Formula  Symmetry  System  Functional  Remark  Average volume per atom [Å³ per atom]  observed
BaZn7O8  No. 156  -  r2SCAN  -  13.1  -
Ta2O5  C2/m  -  HSE06+D3(BJ)  -  13.6  Ta2O5 (Pmmm): volume 12.73 Å³/atom (diffraction)
diphosphorus trisulfide  No. 62  -  rev-vdW-DF2  -  20.0  -
ScTiMn2  No. 123  -  PET-OMat-S (machine-learned potential)  -  15.2  -
Zr4NO  No. 109  -  MACE-MPA-0 (machine-learned potential)  -  16.4  -
ordered Mg0.5Zn0.5Se  No. 187  +1% uniaxial strain along [0001]  PET-MAD-S 1.6+D3(BJ) (machine-learned potential)  -  23.1  -
Ti3VRu2Si4  No. 38  -  MACE-MPA-0 (machine-learned potential)  doubtful: it relaxed to a cell whose proportions differ from the given one's by over 8%  14.3  -
C7H11NO4  No. 4  -  rVV10  -  7.9  volume 8.09 Å³/atom (100 K, diffraction)
LaGaN2  No. 152  -  MACE-MPA-0 (machine-learned potential)  -  15.4  -
MnAlB  No. 12  +2.4% biaxial strain in the (001) plane  r2SCAN  -  10.6  -
La2Sc3GaN6  No. 6  -  PBEsol  -  13.1  -
silicon disulfide  No. 122  at 6 GPa  CHGNet 0.3.0 (machine-learned potential)  -  19.3  SiS2 (I-42d) at ambient pressure: volume 21.34 Å³/atom (diffraction)
Zn2SnGeAsSb3  No. 1  -  CHGNet 0.3.0 (machine-learned potential)  -  29.1  -
ordered Ga0.5Al0.5N  No. 156  P3m1 order with 25% unlike pairs  PET-OMAD-S (machine-learned potential)  -  10.9  -
Be3Zn4S5Se2  No. 160  -  HSE06  -  18.4  -
Sc4AsTeSeS  No. 74  Imma order with 100% unlike pairs  LDA  -  19.5  -